Simulation summary

PBEsol predicts that Al$_{3}$GaSb$_{4}$ in Pmm2, No. 25 (at p = 2 GPa) (remark: doubtful) has a near-Fermi-level density of states (DOS, window half-width ≈ 0.2 eV) of 0.514 states/eV per atom.

PBE gives Si$_{6}$TaTiV in P2, No. 3 (+3% [010] uniaxial strain) a near-Fermi-level density of states (DOS, window half-width ≈ 0.2 eV) of 0.324 states/eV per atom.

PBEsol gives AlGaO$_{3}$ in R3c, No. 161 a hole effective mass (harmonic mean over directions) of 1.470 m_e.

r²SCAN+rVV10 gives BiNbO$_{6}$Sr$_{2}$ in P4/mmm, No. 123 a near-Fermi-level density of states (DOS, window half-width ≈ 0.2 eV) of 0.122 states/eV per atom.

rVV10 gives mackinawite (FeS) in P4/nmm an elastic stiffness constant C$_{13}$ of 21.90 GPa, an elastic stiffness constant C$_{33}$ of 40.77 GPa, an elastic stiffness constant C$_{44}$ of 10.32 GPa and a Poisson's ratio from the Hill-averaged bulk and shear moduli of 0.272.

PBE predicts that lanthanum chromium oxide in P6$_{3}$/mmc, No. 194 has a net magnetic moment μ of 0.60 μB per atom.

MS2 predicts that CrFeHgZn in P4mm, No. 99 (at p = 8 GPa) (remark: not the ground state) has a calculated bandgap energy of 0.00 eV.

rev-vdW-DF2 gives Cd$_{3}$Se$_{2}$SnTe$_{2}$ in P4mm, No. 99 (under biaxial strain of +1% in the (001) plane) a cell parameter a of 4.269 Å, a c lattice constant of 11.86 Å, a crystal density of 6.677 g/cc, a ⟨d$_{NN}$⟩ of 2.876 Å, a minimum first-shell distance around Se of 2.821 Å and a maximum distance from Se to its first-shell neighbors of 3.019 Å.

revPBE+D3(BJ) predicts that Al$_{2}$Cl$_{9}$Ga in P$\bar{3}$m1, No. 164 (remark: doubtful) has a near-Fermi-level density of states (DOS, window half-width ≈ 0.4 eV) of 0.098 states/eV per atom.

PBE0@PBE predicts that ClF$_{2}$K in R$\bar{3}$m, No. 166 has a calculated minimum direct band gap of 6.279 eV.

PBEsol predicts that cubic perovskite strontium ferrate(IV) in Pm$\bar{3}$m, No. 221 (nonmagnetic calculation) has a cell volume per atom of 10.6 A^3/atom.

PBEsol gives Sc8AlInN10 in P4/m a cell parameter a of 7.049 Å, a c lattice constant of 4.468 Å, a crystal density of 4.799 g/cc, a ⟨d$_{NN}$⟩ of 2.175 Å, a minimum first-shell distance around Sc of 2.154 Å and a maximum distance from Sc to its first-shell neighbors of 2.304 Å.

r2SCAN gives Hf$_{2}$MoSi$_{4}$Ti in Pm, No. 6 (under biaxial strain of +2% in the (001) plane) a calculated bandgap energy of 0.00 eV.

MACE-MPA-0 (machine-learned potential) gives O$_{6}$Pb$_{2}$SbSc in P4/mmm, No. 123 a bulk elastic modulus of 142 GPa.

PBE predicts that KLaHf2O6 in Amm2 (on the lattice of KLaTi2O6) has a ⟨d$_{NN}$⟩ of 2.107 Å and a mean bond length between the Hf site and its 6 nearest neighbours of 1.988 Å.

PBEsol predicts that wurtzite cadmium(II) oxide has a cell volume per atom of 16.3 A^3/atom. In the lab, CdO (Fm-3m) shows a volume of 12.95 Å³/atom (diffraction).

r2SCAN gives alpha-silver orthovanadate (under biaxial strain of +3% in the (001) plane, other dimensions fixed) a ⟨d$_{NN}$⟩ of 1.910 Å, a minimum first-shell distance around O of 1.717 Å and a maximum distance from O to its first-shell neighbors of 1.757 Å.

PBEsol gives Ga$_{6}$N$_{5}$P in Cm, No. 8 (under biaxial strain of +1.5% in the (001) plane) a cell volume per atom of 12.8 A^3/atom.

r2SCAN gives HfN$_{6}$Ti$_{3}$Zr$_{2}$ in C2/m, No. 12 (under biaxial strain of -1.5% in the (001) plane) a near-Fermi-level density of states (DOS, window half-width ≈ 0.4 eV) of 0.411 states/eV per atom, a strain energy per atom of 9.365 meV per atom and an avg. in-plane stress (+ = tension) of -9.031 GPa.

PET-MAD-S 1.6 (machine-learned potential) predicts that C$_{4}$TaTi$_{4}$W$_{3}$ in Cm, No. 8 (under biaxial strain of +3% in the (001) plane, other dimensions fixed) has a strain energy per atom of 34.44 meV per atom and an avg. in-plane stress (+ = tension) of 13.50 GPa.

PBEsol predicts that Li$_{2}$N$_{2}$Sn in P$\bar{3}$m1, No. 164 (+1% [0001] uniaxial strain) has a strain energy per atom of 0.457 meV per atom.

GLLB-SC predicts that O$_{2}$SnZn in P4mm, No. 99 (at p = 4.5 GPa) has an average electron effective mass of 0.45 m_e.

HSE06@PBE gives Li$_{2}$NbO$_{7}$SrTa in P4/mmm, No. 123 a calculated bandgap energy of 3.56 eV.

PET-OMAD-S (machine-learned potential) gives Au$_{3}$Mg in Cmmm, No. 65 a cell volume per atom of 16.8 A^3/atom. When Au3Mg (Cmcm) is measured, the volume is 16.92 Å³/atom (diffraction).

PBEsol gives Al$_{3}$As$_{4}$Ga in Amm2, No. 38 a cell parameter a of 4.018 Å, a cell parameter along the b axis of 8.030 Å, a c lattice constant of 11.34 Å, a crystal density of 4.087 g/cc, a ⟨d$_{NN}$⟩ of 2.457 Å and a minimum first-shell distance around As of 2.455 Å.

PBEsol predicts that CoFe in P-6m2 (+2.25% shear strain between [0001] and [11-20]) (remark: not the ground state) has a near-Fermi-level density of states (DOS, window half-width ≈ 0.2 eV) of 1.542 states/eV per atom, a spin polarization around the Fermi energy of -61.36 % and a maximum site-projected spin moment of 2.427 Bohr magnetons. Experiment gives unstrained Fe0.5Co0.5 (B2, Pm-3m) an ordered moment of 3 μB (for Fe, ordered alloy, approximate value, polarised neutron diffraction).

PBE predicts that Ba$_{2}$MnO$_{6}$Ta in P4/mmm, No. 123 has a net magnetic moment μ of 0.40 μB per atom.

LDA predicts that HfNbSe$_{6}$Sn in P3m1, No. 156 has a calculated bandgap energy of 0.00 eV.

PBE+D3(BJ) predicts that Mo$_{2}$S$_{3}$Se$_{3}$Ta in P3m1, No. 156 has a formation energy per atom of -0.89 eV/atom.

LDA predicts that Ag$_{2}$Au in P$\bar{3}$m1, No. 164 (remark: without LO-TO splitting) has a maximum zone-center phonon frequency (no LO-TO splitting) of 175 cm^-1.

LDA predicts that AsBrNaY in R3m, No. 160 (at p = 6 GPa) has a cell parameter a of 4.002 Å, a c lattice constant of 19.19 Å, a crystal density of 4.991 g/cc, a ⟨d$_{NN}$⟩ of 2.745 Å, a minimum first-shell distance around Na of 2.759 Å and a maximum distance from Na to its first-shell neighbors of 2.879 Å.

PBE gives bismuth antimonate in I4$_{1}$/a, No. 88 (at p = 5 GPa) a cell volume per atom of 13.5 A^3/atom. In the lab, BiSbO4 (C2/c) at ambient pressure shows a volume of 12.86 Å³/atom (293 K, diffraction).